r2SCAN gives Sn2ZnO3 (space group P21/m) an average volume per atom of 18 Å³ per atom.

PBEsol gives NbWRu6Si4 (space group I4/mmm) an average volume per atom of 13 Å³ per atom.

PET-OMat-S (machine-learned potential) gives NaLaZrO4 (space group P4/nmm) an average volume per atom of 15 Å³ per atom.

PBEsol predicts that SiO2 (space group I-42d) has an average volume per atom of 15 Å³ per atom. In experiments on SiO2 (P3121), the volume is 12.58 Å³/atom (diffraction).

SOGGA gives HfV2TaC4 (space group Pmm2) an average volume per atom of 10 Å³ per atom.

MACE-MPA-0 (machine-learned potential) predicts that SiGeO4 (space group P1) has an average volume per atom of 14 Å³ per atom.

PBEsol predicts that zinc-blende ZnS (space group F-43m) has an average volume per atom of 19 Å³ per atom. When it is measured, the volume is 19.78 Å³/atom (diffraction).

PET-OMat-S+D3(BJ) (machine-learned potential) predicts that InGaAl2P4 (space group P-42m) has an average volume per atom of 21 Å³ per atom.

mBEEF gives Mn2FeIn (space group F-43m) (remark: not the ground state) an average volume per atom of 16 Å³ per atom.

LDA predicts that RbO4Cl (space group I-42m) has an average volume per atom of 17 Å³ per atom. Measurements on RbO4Cl (Pnma) find a volume of 16.82 Å³/atom (diffraction).

HSE06 gives Y3GaC (space group Pm-3m) an average volume per atom of 23 Å³ per atom.

CHGNet 0.3.0 (machine-learned potential) gives BeCdO2 (space group I-42d) an average volume per atom of 11 Å³ per atom.

vdW-DF3-opt1 gives Ti4AuAg (space group P4/mmm) an average volume per atom of 17 Å³ per atom.

rVV10 gives ZrTi2Se6 (space group P-3m1) an average volume per atom of 24 Å³ per atom.

r2SCAN gives Al2In2N2PAs (space group Pmm2) ((100) biaxial strain, ε = +1%) an average volume per atom of 18 Å³ per atom.

PBEsol predicts that Ge3Se4O2 (space group P1) ((010) biaxial strain, ε = -1.2%) has an average volume per atom of 22 Å³ per atom.

r2SCAN+SOC gives V6B3C (space group Amm2) an average volume per atom of 10 Å³ per atom.

PET-OMAD-S (machine-learned potential) gives Ba4Ca4GaSn3 (space group P1) an average volume per atom of 37 Å³ per atom.

HSE06 predicts that InB3Sb4 (space group Cm) has an average volume per atom of 22 Å³ per atom.

r2SCAN gives BeCdSe2 (space group P-4m2) an average volume per atom of 22 Å³ per atom.

r2SCAN gives hexagonal close-packed Al an average volume per atom of 16 Å³ per atom. When Al (Fm-3m) is measured, the volume is 16.60 Å³/atom (diffraction).

PET-OMAD-S (machine-learned potential) gives PbGe8Si3 (space group P3m1) (under 1 GPa pressure) an average volume per atom of 23 Å³ per atom.

PBEsol predicts that CsAuAlF6 (space group C2) has an average volume per atom of 19 Å³ per atom.

MS-PBEl gives KRbAsOF5 (space group Imm2) an average volume per atom of 18 Å³ per atom.

LDA predicts that Na2Li2CaP2 (space group R-3m) (uniaxial strain ε = -2.4% along [1-100]) has an average volume per atom of 18 Å³ per atom.

PET-OMat-S (machine-learned potential) gives HgCd3Se2Te2 (space group Cmm2) an average volume per atom of 33 Å³ per atom.

r2SCAN predicts that Mg2SiGeSe6 (space group R3) has an average volume per atom of 22 Å³ per atom.

PBEsol predicts that RaSrSTe (space group R3m) (+1% uniaxial strain along [0001]) has an average volume per atom of 35 Å³ per atom.

LDA predicts that Mg3CdAt8 (space group I-42m) has an average volume per atom of 41 Å³ per atom.

SevenNet-0 (machine-learned potential) predicts that MnP-type PtGe (space group Pnma) (+0.75% biaxial strain in the (100) plane) has an average volume per atom of 17 Å³ per atom. When unstrained PtGe (Pnma) is measured, the volume is 16.14 Å³/atom (diffraction).

HSE06 predicts that In5N4As (space group I-4m2) has an average volume per atom of 18 Å³ per atom.

GAM gives AgIn2NiBiSb (space group C2) (under 4 GPa pressure) an average volume per atom of 22 Å³ per atom.